Compound & Symmetry & Case & Functional & Average volume per atom [Å^3/atom] & lab value \\
\hline
ordered In0.25Ga0.25Al0.5N & C2/m & at 7.5 GPa & PBEsol & 9.4 & - \\
BaCdAgGe2 & I-4m2 & - & r2SCAN & 23.9 & - \\
ScCoPdIn & F-43m & - & r2SCAN & 16.5 & - \\
Mg2ZnS3 & P-3m1 & - & PET-OMat-S (machine-learned potential) & 17.5 & - \\
diindium monoxide & P6_3mc & - & HSE06 & 20.4 & - \\
ZnInGaS4 & I-4 & - & HSE06 & 22.7 & - \\
LiAgSe & P63/mmc & - & r2SCAN & 19.3 & - \\
Ti2SbS & R3m & - & r²SCAN+rVV10 & 17.7 & - \\
hafnium tritelluride & P2_1/m & - & vdW-DF3-opt1 & 28.4 & - \\
ordered Cd0.5Hg0.5O & I-42d & - & MACE-MPA-0 (machine-learned potential) & 17.9 & Cd0.5Hg0.5O (C2/m): volume 15.04 Å³/atom (diffraction) \\
AgHg2GaO4 & I-42m & - & PBEsol & 15.3 & - \\
ordered Al0.8Ga0.2P0.2As0.8 & R3m & - & PBEsol & 22.3 & - \\